DFT results

1. orthorhombic zirconium niobium carbide (ZrNb2C2) in Immm: PET-MAD-S 1.6 (machine-learned potential) average volume per atom 14 Å³ per atom
2. tetragonal strontium copper manganese germanide (SrCuMnGe2) in I-4m2: GGA-PBEsol average volume per atom 18 Å³ per atom
3. PtCoO2 in R-3m: GGA-PBEsol average volume per atom 10 Å³ per atom
4. PtSbS in P213: LDA average volume per atom 19 Å³ per atom
5. tetragonal In3P2As in I-4m2: HSE average volume per atom 27 Å³ per atom
6. trigonal ytterbium oxysulfide in P-3m1, P = 3 GPa: SG4 average volume per atom 15 Å³ per atom
7. monoclinic C4H6Se4 in P21/c: HSE06+D3(BJ) average volume per atom 12 Å³ per atom
8. Y2AsSb in P-3m1: r²SCAN average volume per atom 28 Å³ per atom
9. monoclinic Hf4ZrS8Te2 in C2/m, P = 1 GPa: rev-vdW-DF2 average volume per atom 24 Å³ per atom
10. tetragonal TaSiP in P4/nmm: r²SCAN average volume per atom 15 Å³ per atom
11. tetragonal In2GeO2 in I4/mmm: GGA-PBEsol average volume per atom 16 Å³ per atom
12. monoclinic Ti10B5CSi4 in Pm, +1% uniaxial deformation along [100]: r2SCAN+D3(BJ) average volume per atom 13 Å³ per atom
13. orthorhombic niobium(IV) oxide in Pbca: r²SCAN average volume per atom 12 Å³ per atom; vs observed: NbO2 (I41/a): volume = 11.68 Å³/atom (diffraction)
14. monoclinic Bi2Sb4SeTe8 in Cm: rev-vdW-DF2 average volume per atom 33 Å³ per atom
15. tetragonal Ag-Cu-Sn compound AgCuSn in I4/mmm: GGA-PBEsol average volume per atom 18 Å³ per atom
16. bcc sulphur hexafluoride: PET-OMAD-S+D3(BJ) (machine-learned potential) average volume per atom 15 Å³ per atom; vs observed: SF6 (C2/m): volume = 12.64 Å³/atom (diffraction)